Calculated properties

orthorhombic hafnium oxide [Pca21, orthorhombic], under +1.12% shear between [010] and [001]
functional: HISS+SOC
calculated electronic band gap: 6.92 eV
measured: HfO2 (phase not stated): band gap = 5.6 eV (approximate, gate dielectric)

trigonal Li2Ti7Nb6O30 [P3, trigonal], [1-100] axis strained uniaxially by -1.5%
functional: HSE06
calculated electronic band gap: 3.99 eV

rhombohedral Sr4IrAg3 [R-3m, rhombohedral]
functional: HSE06
calculated electronic band gap: 0.00 eV

anti-CdI2-type dititanium oxide, under +4.5% shear between [0001] and [1-100]
functional: TM
calculated electronic band gap: 0.00 eV

RbSc5Te8 [C2/m], +2% uniaxial strain along [100]
functional: r2SCAN0
calculated electronic band gap: 1.99 eV

hexagonal Rb4KNaBi2 [P-6m2, hexagonal]
functional: HLE17
calculated electronic band gap: 0.43 eV

trigonal Na3LaAs2 [P-3m1, trigonal]
functional: HSE06
calculated electronic band gap: 1.46 eV

rhombohedral KTlMnSnI6 [R3, rhombohedral]
functional: PBEsol+DMFT
calculated electronic band gap: 2.30 eV

trigonal Mo2STe3 [P3m1, trigonal], (0001) in-plane biaxial strain of +2%
functional: rev-vdW-DF2
calculated electronic band gap: 0.00 eV

ilmenite-type calcium stannate
functional: HSE06
calculated electronic band gap: 4.82 eV
measured: band gap = 4.4 eV (powder, optical absorption)

orthorhombic AlMoIrRh [Pmmm, orthorhombic]
functional: HSE06
calculated electronic band gap: 0.00 eV

hexagonal HfTiAs [P-62m, hexagonal]
functional: TASK
calculated electronic band gap: 0.00 eV

Mg3BN3 [P4/mmm], +0.75% biaxial strain in the (100) plane
functional: SOGGA11
remark: doubtful: the gap is so narrow that the bands may be crossed or inverted
calculated electronic band gap: 0.07 eV

TiPt2S2Se4 [Cm], +1.5% shear strain between [100] and [010]
functional: optPBE-vdW
calculated electronic band gap: 0.47 eV

orthorhombic bismuth antimonate [Cmmm, orthorhombic]
functional: HSE06
calculated electronic band gap: 2.01 eV

orthorhombic In3AlAs2Sb2 [Pmm2, orthorhombic]
functional: HSE06
calculated electronic band gap: 0.56 eV

cubic SrNbO3
functional: r2SCAN
calculated electronic band gap: 0.00 eV

trigonal Al5InP2As4 [P3m1, trigonal]
functional: evGW@r2SCAN
calculated electronic band gap: 1.37 eV

LaPdMnGe2 [I-4m2], spins 120° spiral
functional: WC
calculated electronic band gap: 0.00 eV

monoclinic Al7P6Sb [Cm, monoclinic]
functional: HSE06
calculated electronic band gap: 1.21 eV

hexagonal Ta4InSnC2 [P-6m2, hexagonal]
functional: r2SCAN
calculated electronic band gap: 0.00 eV

trigonal NbMo3S7Se [P3m1, trigonal]
functional: GFN1-xTB (tight binding)
remark: doubtful: it relaxed to a cell whose proportions differ from the given one's by over 8%
calculated electronic band gap: 0.00 eV

A15 V3Pt [Pm-3n], +2% biaxial strain in the (001) plane
functional: r2SCAN
calculated electronic band gap: 0.00 eV
measured: unstrained V3Pt (A15, Pm-3n): band gap = 0 eV (a metal, no gap)

Ni3CuAl2 [P3m1]
functional: mBEEF
calculated electronic band gap: 0.00 eV